Simulation summary

## In3AlSb4 in #115
DFT-PBEsol results
lowest ω_opt(Γ) (< 0 if imaginary): 35.17 cm-1
directionally averaged lattice thermal conductivity κL at 300 K: 9.257 W/m·K
κL (⊥ c, 300 K): 10.04 W/m·K
lattice contribution to the c-axis thermal conductivity at 300 K: 7.689 W/m·K
κl,avg (300 K, no isotope scattering): 9.305 W/m·K

## spinel CdIn2O4, (111) biaxial strain, ε = +1.2%
r²SCAN+rVV10 results
atomic volume: 14.0 Å³ per atom
observed: unstrained CdIn2O4 (Fd-3m): volume = 13.75 Å³/atom (diffraction)

## shcherbinaite (V2O5), (100) biaxial strain, ε = -3%
DFT-PBEsol results
strain energy: 8.516 meV per atom
average in-plane stress (tensile positive): -3.830 GPa

## TiMnCoSn in #216
DFT (r2SCAN) results
E_f: -0.15 eV/atom